Computed values

Fe<sub>3</sub>PtZr<sub>8</sub> (space group C222) | OFR2 (remark: doubtful: it includes the strain energy of another functional's geometry) | enthalpy of formation: -0.27 eV atom⁻¹
MnFe2Ni (space group P4/mmm) | r2SCAN+rVV10 | total magnetic moment per atom: 2.47 μB per atom
MgCd2Se3 (space group P3m1) | r2SCAN | conduction-band effective mass: 0.14 m_e
TiAu4 (space group C2/m) | PET-MAD-S 1.6 (machine-learned potential) | enthalpy of formation: -0.24 eV atom⁻¹
BiNaS<sub>2</sub> (space group Pmmn) | B3LYP (remark: doubtful: it includes the strain energy of another functional's geometry) | ΔE vs. I41/amd order: -16.07 meV atom⁻¹
In<sub>2</sub>MgSe<sub>4</sub> (space group I422), at 4 gigapascals | PBEsol (remark: doubtful: two programs disagree under PBEsol) | n at 589 nm: 4.271
CNb<sub>2</sub>Sb MAX phase | HSE06 | density of states within about 0.2 eV of the Fermi energy: 0.414 states/eV per atom
AgBGeS4 (space group I-4) | HSE06 (remark: doubtful: two programs disagree under PBEsol) | calculated band gap: 3.12 eV
C8H7BrO2 (space group P-1), at 2 GPa | r2SCAN+D3(BJ) | volume per atom: 9.3 Å³/atom; vs lab value: C8H7BrO2 (P-1) at ambient pressure: volume 10.70 Å³/atom (173 K, diffraction)
GaNi<sub>2</sub>Ti (space group P4/mmm) | HSEsol | calculated band gap: 0.00 eV
AgCNO (space group Cm) | r2SCAN+rVV10 | hole effective mass (harmonic mean over directions): 1.575 m_e
As<sub>3</sub>Ba (space group P2<sub>1</sub>/c) | rMS-RPBEl (remark: doubtful) | hole effective mass (harmonic mean over directions): 0.969 m_e
Cd<sub>2</sub>Ge<sub>2</sub>S<sub>3</sub>Te (space group Cm) | r2SCAN (remark: doubtful: it includes the strain energy of another functional's geometry) | enthalpy of formation: -0.35 eV atom⁻¹
Br<sub>2</sub>Cl<sub>2</sub>CsLu (space group R3m) | MACE-MPA-0 (machine-learned potential) | enthalpy of formation: -2.05 eV atom⁻¹
GaNOZn (space group Pca2<sub>1</sub>) | r2SCAN | hole effective mass (harmonic mean over directions): 0.475 m_e
OPb<sub>3</sub>Sn (space group Pm-3m) | PBEsol | density of states within about 0.2 eV of the Fermi energy: 0.208 states/eV per atom
Al2Se5 (space group C2/m), at 1.5 GPa | rVV10 | volume per atom: 24.4 Å³/atom
CoO<sub>2</sub>Sr<sub>2</sub>Te<sub>2</sub>Zn (space group P3m1) | HSE06 | calculated band gap: 1.77 eV
CeFSe (space group P6<sub>3</sub>/mmc), in the CeSF lattice | PBEsol | average nearest-neighbor distance ⟨d<sub>NN</sub>⟩: 2.561 Å | ⟨d<sub>NN</sub>⟩ (Se site, 12-fold coordination): 3.006 Å
Al<sub>6</sub>SeTe<sub>7</sub> (space group Pm), at 1.5 gigapascals | BEEF-vdW (remark: doubtful: the average over energy may be far from the value at the Fermi level itself, and can even change the other way) | density of states within about 0.4 eV of the Fermi energy: 0.199 states/eV per atom
CuNi<sub>2</sub>Se<sub>4</sub> (space group C2/m) | HSE06 | enthalpy of formation: -0.23 eV atom⁻¹
Al<sub>4</sub>GaSiY<sub>2</sub> (space group Amm2), -1.5% isotropic strain within the (001) plane | PET-OMat-S (machine-learned potential) | E<sub>strained</sub> − E<sub>unstrained</sub>: 2.844 meV atom⁻¹ | average in-plane stress (σ<sub>xx</sub> + σ<sub>yy</sub>)/2 (tensile > 0): -1.482 GPa
Ta2O5 (space group P-1), on the lattice of V2O5 | GLLB-SC | conduction-band effective mass: 1.24 m_e
GaN<sub>2</sub>Sc (space group Cm) | B3LYP | calculated band gap: 2.42 eV
GeMn<sub>4</sub>Nb<sub>2</sub>Si (space group P4/mmm) | PBEsol+SOC | total magnetic moment per atom: 0.15 μB per atom
Ta3Os (space group Pm-3n), +0.75% uniaxial strain along [110] | MS2 | density of states within about 0.2 eV of the Fermi energy: 0.585 states/eV per atom
BrClH<sub>4</sub>Hg<sub>2</sub>N<sub>2</sub> (space group Pmm2), +2.4% isotropic strain within the (001) plane | LDA | calculated band gap: 2.11 eV
Re2Se3Te (space group P-6m2) | rev-vdW-DF2+SOC (remark: doubtful) | calculated band gap: 0.00 eV
WMoSSe2Te (space group P3m1), -2% biaxial strain in the (0001) plane | BEEF-vdW | E<sub>strained</sub> − E<sub>unstrained</sub>: 11.71 meV atom⁻¹ | average in-plane stress (σ<sub>xx</sub> + σ<sub>yy</sub>)/2 (tensile > 0): -4.182 GPa
AuInNi<sub>4</sub> (space group Cmmm) | PET-OMat-S (machine-learned potential) | K<sub>0</sub>: 158 GPa
CN<sub>2</sub>V<sub>3</sub>W (space group Imm2), +2.4% isotropic strain within the (010) plane | PBEsol+DMFT | highest long-lived on-site d-electron moment in the paramagnetic (PM) phase: 0.308 μ_B | maximum equal-time d-shell moment: 1.821 μ_B | quasiparticle mass enhancement: 1.353
SiZn<sub>2</sub> (space group Fm-3m) | PET-OMAD-S (machine-learned potential) | G<sub>Hill</sub>: 9.23 GPa | Hill Young's modulus E<sub>H</sub>: 26.72 GPa | elastic stiffness c11: 93.04 GPa | elastic stiffness c12: 82.07 GPa | elastic stiffness c44: 13.07 GPa | ν<sub>VRH</sub>: 0.448